Computed values

r2SCAN meta-GGA run on Mg3P2 (space group P-3m1) finished: mean atomic volume = 19.4 Å^3/atom; vs lab value: Mg3P2 (Pn-3m): volume 20.75 Å³/atom (diffraction)
r2SCAN meta-GGA run on LaTi2Rh2 (space group I4/mmm) finished: shear modulus = 26 GPa, Young's modulus of elasticity = 74 GPa
r2SCAN meta-GGA run on CuMg2GaS4 (space group I-4) finished: mean atomic volume = 20.6 Å^3/atom
diffusion Monte Carlo on cohesion (with LDA's fixed nodes, against r2SCAN+rVV10) run on RbSe4 (space group Pbcm) finished: change in cohesive energy on going from DFT to diffusion QMC = -0.15 eV/atom
r2SCAN meta-GGA run on La3Ni2Cu3 (space group Cmcm) finished: calculated Eg = 0.00 eV
r2SCAN meta-GGA run on AgAlTeSe (space group Cc) finished: ΔEf = -0.58 eV/atom
derived from the RPA on a second structure type (on r2SCAN's orbitals) run on NaCdAs (space group P4/nmm) finished: absolute value of the energy difference ΔE with respect to the half-Heusler (C1_b) polymorph in the random-phase approximation = 33 meV per atom
r2SCAN meta-GGA run on Ca2(Se2O5)(SeO3) (space group P-1) finished: mean atomic volume = 15.1 Å^3/atom
r2SCAN meta-GGA run on TiCr2Ni9 (space group I4/mmm) finished: calculated Eg = 0.00 eV
r2SCAN+U run on iron ludwigite (Fe3O2(BO3)) (space group Pbam) finished: net spin moment = 0.00 μ_B/atom
r2SCAN+rVV10 run on orthorhombic LiMgN finished: net spin moment = 0.00 μ_B/atom
r2SCAN+rVV10 run on CaMgS2 (space group R-3m) finished: calculated Eg = 3.14 eV